According to PET-OMat-S (machine-learned potential), Sr₂MnCoO₆ (#123) (remark: without LO-TO splitting) has a maximum zone-center phonon frequency (no LO-TO splitting) of 486 cm-1.
According to DFT-PBEsol, PtNi3Ge2Si2 (Pm) (+3.6% biaxial strain in the (100) plane) has a calculated band-gap energy of 0.00 eV.
According to vdW-DF, monoclinic YNbO₄ (+1.5% strain applied along the [001] axis) (remark: doubtful: this method may have relaxed the cell to another structure than the given one) has a calculated smallest direct gap of 3.693 eV. As measured, unstrained YNbO4 (C2/c) has an optical gap of 4.3 eV (luminescence excitation spectrum).
At the LAK level, rock-salt TaC (#225) shows a V/N of 11.3 Å³ per atom. In the lab, TaC (Fm-3m) shows a volume of 11.04 Å³/atom (diffraction).
According to DFT (LDA), LiF (pressurized to 5 GPa) has an electron effective mass m* of 1.03 m0.
According to DFT-r2SCAN, L12 PtNi₃ (#221) has a net magnetic moment μ of 0.68 Bohr magnetons per atom. When it is measured, the saturation moment per atom is 0.415 μB (Cu3Au type, 0 K, ordered state).
At the DFT-r2SCAN level, AlAs (cell parameters taken from AlP) shows a mean nearest-neighbour (NN) spacing of 2.370 Å and a ⟨d⟩ from the As site to its 4 NNs of 2.370 Å.
At the DFT-r2SCAN level, PdPt₂Co₃O₆ (#12) (pressurized to 8 GPa) shows a density of states within about 0.4 eV of the Fermi energy of 0.187 states/eV per atom.
At the DFT-HSE06 level, wolframite NiWO₄ (-2.4% strain applied along the [001] axis) shows a net magnetic moment μ of 0.33 Bohr magnetons per atom.
At the SevenNet-l3i5 (machine-learned potential) level, Ta3NbO10 (Pm) (+1% biaxial strain in the (001) plane) shows a V/N of 14.4 Å³ per atom.
According to WC, cubic PrO₂ (pressurized to 4 GPa) has a density of states within about 0.2 eV of the Fermi energy of 2.421 states/eV per atom, an average Fermi velocity of 0.535 10⁵ m/s, a spin polarization near the Fermi level of 100 % and a maximum spin magnetic moment on a single atom of 1.151 Bohr magnetons. In the lab, PrO2 (Fm-3m) at ambient pressure shows an ordered moment of 0.6 μB (for Pr, low temperature, approximate value).
According to DFT-PBEsol, Zn4S3O (P-43m) has a calculated smallest direct gap of 0.927 eV.
According to PET-MAD-S 1.6 (machine-learned potential), Y₆ScInN₈ (#12) (-2.4% strain applied along the [001] axis) has a strain energy per atom of 6.811 meV atom⁻¹ and a uniaxial stress (tension positive) of -6.587 GPa.
At the r²SCAN0 level, zinc-blende ZrC shows a calculated smallest direct gap of 1.667 eV.
At the DFT (LDA) level, ZnSnO₂ (#99) (remark: doubtful: the cell is unstable against strain in DFT) shows a C11 of 106.9 GPa, a C12 of 101.1 GPa, a C13 of 20.42 GPa, a C33 of 30.14 GPa and a C44 of -5.61 GPa.
At the DFT-PBEsol level, B₂Te₅ (#87) shows a C13 of 10.23 GPa, a C33 of 116.7 GPa, a C44 of 20.87 GPa, a Hill-averaged Poisson ratio of 0.151, a longitudinal acoustic velocity (polycrystalline average) of 3.154 km s⁻¹ and a transverse acoustic velocity v_T in polycrystalline form of 2.022 km s⁻¹.
According to WC, ZrN (#194) has a lowest Γ-point phonon frequency excluding acoustic modes (imaginary reported as negative) of 179.8 cm-1.
According to DFT-PBE, Cd₃SeTe₂ (#156) (+0.5% strain applied along the [11̄00] axis) has a V/N of 34.1 Å³ per atom.
According to PBE+U, Na₂Mn₆AgO₁₂ (#147) has an a-axis length of 9.389 Å and a lattice parameter c of 2.948 Å.
At the HSE06@PBE level, MgPbO₂ (#99) (cell parameters taken from MgSnO₂) shows a calculated band-gap energy of 2.91 eV.
According to DFT-PBE, Pd₂Ni₃ (#166) has a density of states within about 0.2 eV of the Fermi energy of 1.663 states/eV per atom, a spin polarization near the Fermi level of -76.87 % and a maximum spin magnetic moment on a single atom of 0.777 Bohr magnetons.
At the DFT-PBE level, V₂C (#164) (remark: doubtful) shows a direction-averaged Drude plasma frequency of 2.328 eV, a ħω_p,ab of 2.314 eV, a free-carrier plasma energy in the c direction of 2.354 eV and a product of resistivity and electron mean free path along the c direction of 24.21 10⁻¹⁶ Ω m².
At the PET-OMat-S (machine-learned potential) level, Sn₂Sb₂Se₅ (#8) (+0.8% (001) biaxial strain) shows a V/N of 29.7 Å³ per atom.
According to DFT-HSE06, CaPbTi2O5S (Amm2) has a calculated band-gap energy of 2.92 eV.